Calculated properties

crystal & space group & expt. & functional & result \\
\hline
orthorhombic ordered In$_{0.2}$Al$_{0.8}$Sb & Imm2 & - & MGGAC & onset of strong absorption (10 per μm) 2.921 eV; reflectance at 589 nm 28.95 %; refractive index at 589 nm 3.329; extinction coefficient at 589 nm 0.003; refractive index at 193 nm 1.017; extinction coefficient at 193 nm 2.394 \\
rhombohedral Mg$_2$ZrTiO$_6$ & R3 & - & DFT (r2SCAN) & onset of strong absorption (10 per μm) 4.221 eV; reflectance at 589 nm 13.93 %; refractive index at 589 nm 2.191; extinction coefficient at 589 nm 0.000; refractive index at 193 nm 2.285; extinction coefficient at 193 nm 1.087 \\
trigonal GaGeS$_3$ & P-31m & - & HSE06+D3 & onset of strong absorption (10 per μm) 2.991 eV; reflectance at 589 nm 22.40 %; refractive index at 589 nm 2.797; extinction coefficient at 589 nm 0.000; refractive index at 193 nm 2.679; extinction coefficient at 193 nm 1.603 \\
trigonal BaTiP$_2$O$_8$ & P-3 & - & hybrid DFT (HSE06) & onset of strong absorption (10 per μm) 4.706 eV; reflectance at 589 nm 8.575 %; refractive index at 589 nm 1.828; extinction coefficient at 589 nm 0.000; refractive index at 193 nm 1.755; extinction coefficient at 193 nm 0.311 \\
cubic Ba$_4$Sr$_4$CuAg$_3$Sb$_4$ & P-43m & - & hybrid DFT (HSE06) & onset of strong absorption (10 per μm) 0.888 eV; reflectance at 589 nm 35.17 %; refractive index at 589 nm 2.830; extinction coefficient at 589 nm 1.671; refractive index at 193 nm 0.790; extinction coefficient at 193 nm 1.695 \\
Cu4TiTe4 & I-42m & - & GAM & onset of strong absorption (10 per μm) 1.438 eV; reflectance at 589 nm 43.16 %; refractive index at 589 nm 3.398; extinction coefficient at 589 nm 2.137; refractive index at 193 nm 1.996; extinction coefficient at 193 nm 1.989 \\
CsNa2CuO2 & Fmmm & - & DD-RSH-CAM & onset of strong absorption (10 per μm) 5.954 eV; reflectance at 589 nm 7.602 %; refractive index at 589 nm 1.761; extinction coefficient at 589 nm 0.000; refractive index at 193 nm 2.217; extinction coefficient at 193 nm 0.335 \\
Cd2ZnS3 & Cm & - & DFT-PBEsol & onset of strong absorption (10 per μm) 2.926 eV; reflectance at 589 nm 21.29 %; refractive index at 589 nm 2.690; extinction coefficient at 589 nm 0.234; refractive index at 193 nm 2.022; extinction coefficient at 193 nm 1.846 \\
monoclinic Zn$_8$S$_2$TeSe$_5$ & Pm & - & evGW@r2SCAN & onset of strong absorption (10 per μm) 4.087 eV; reflectance at 589 nm 19.17 %; refractive index at 589 nm 2.558; extinction coefficient at 589 nm 0.000; refractive index at 193 nm 3.210; extinction coefficient at 193 nm 1.350 \\
cubic Ba$_3$SiO$_5$ & P-43m & - & DFT-PBEsol & onset of strong absorption (10 per μm) 4.874 eV; reflectance at 589 nm 11.16 %; refractive index at 589 nm 2.003; extinction coefficient at 589 nm 0.000; refractive index at 193 nm 2.474; extinction coefficient at 193 nm 0.909 \\
monoclinic Rh$_2$P$_2$SeS & P2$_1$ & - & AM05 & onset of strong absorption (10 per μm) 1.726 eV; reflectance at 589 nm 52.69 %; refractive index at 589 nm 5.566; extinction coefficient at 589 nm 1.988; refractive index at 193 nm 1.548; extinction coefficient at 193 nm 2.151 \\
monoclinic ScAsO$_4$ & P2$_1$/c & - & DFT-PBEsol & onset of strong absorption (10 per μm) 3.484 eV; reflectance at 589 nm 16.76 %; refractive index at 589 nm 2.386; extinction coefficient at 589 nm 0.001; refractive index at 193 nm 2.057; extinction coefficient at 193 nm 0.959 \\
monoclinic Mg$_2$AgGaSeS$_3$ & Cm & - & hybrid DFT (HSE06) & onset of strong absorption (10 per μm) 4.141 eV; reflectance at 589 nm 14.78 %; refractive index at 589 nm 2.249; extinction coefficient at 589 nm 0.000; refractive index at 193 nm 2.642; extinction coefficient at 193 nm 1.010 \\
Cu2CdGeSe2S2 & Fmm2 & - & DFT-PBEsol & onset of strong absorption (10 per μm) 1.258 eV; reflectance at 589 nm 26.15 %; refractive index at 589 nm 2.815; extinction coefficient at 589 nm 0.833; refractive index at 193 nm 2.028; extinction coefficient at 193 nm 1.905 \\
Hg2SiGeO6 & R-3 & - & M08-HX & onset of strong absorption (10 per μm) 7.415 eV; reflectance at 589 nm 9.457 %; refractive index at 589 nm 1.888; extinction coefficient at 589 nm 0.000; refractive index at 193 nm 2.120; extinction coefficient at 193 nm 0.002 \\
monoclinic SnSeO$_5$ & C2/c & - & B3PW91 & onset of strong absorption (10 per μm) 5.499 eV; reflectance at 589 nm 7.865 %; refractive index at 589 nm 1.780; extinction coefficient at 589 nm 0.000; refractive index at 193 nm 2.008; extinction coefficient at 193 nm 0.433 \\
orthorhombic ZnY$_2$GeN$_4$ & Fmm2 & - & mBJ & onset of strong absorption (10 per μm) 3.845 eV; reflectance at 589 nm 17.13 %; refractive index at 589 nm 2.412; extinction coefficient at 589 nm 0.000; refractive index at 193 nm 2.162; extinction coefficient at 193 nm 1.602 \\
rhombohedral BaAlGaB$_2$O$_7$ & R3 & - & mTASK & onset of strong absorption (10 per μm) 8.683 eV; reflectance at 589 nm 3.590 %; refractive index at 589 nm 1.468; extinction coefficient at 589 nm 0.000; refractive index at 193 nm 1.570; extinction coefficient at 193 nm 0.000 \\
RbCsAu4AsP & F222 & - & rMGGAC & onset of strong absorption (10 per μm) 1.716 eV; reflectance at 589 nm 38.69 %; refractive index at 589 nm 3.900; refractive index at 193 nm 1.448; extinction coefficient at 193 nm 1.012 \\
monoclinic CsRbLiSb & P2$_1$/m & - & rMGGAC & onset of strong absorption (10 per μm) 2.381 eV; reflectance at 589 nm 23.96 %; refractive index at 589 nm 2.916; extinction coefficient at 589 nm 0.082; refractive index at 193 nm 1.073; extinction coefficient at 193 nm 0.933 \\
monoclinic Cd$_2$Ge$_2$As$_3$P & C2 & - & DFT (r2SCAN) & onset of strong absorption (10 per μm) 1.634 eV; reflectance at 589 nm 41.65 %; refractive index at 589 nm 3.925; extinction coefficient at 589 nm 1.628; refractive index at 193 nm 1.399; extinction coefficient at 193 nm 2.337 \\
cubic BAs & - & refractive index 3.02 (single crystal, at 778 nm, Brewster angle) & DFT-PBEsol & onset of strong absorption (10 per μm) 3.296 eV; reflectance at 589 nm 30.38 %; refractive index at 589 nm 3.456; extinction coefficient at 589 nm 0.000; refractive index at 193 nm 2.245; extinction coefficient at 193 nm 3.268 \\
GeS2 & P42/nmc & GeS2 (amorphous): refractive index 2.2 (at 589 nm) & DFT (LDA) & onset of strong absorption (10 per μm) 3.078 eV; reflectance at 589 nm 26.87 %; refractive index at 589 nm 3.133; refractive index at 193 nm 1.704 \\
tetragonal YNbO$_4$ & - & - & DFT (r2SCAN) & onset of strong absorption (10 per μm) 4.763 eV; reflectance at 589 nm 14.52 %; refractive index at 589 nm 2.232; extinction coefficient at 589 nm 0.000; refractive index at 193 nm 2.517; extinction coefficient at 193 nm 0.821 \\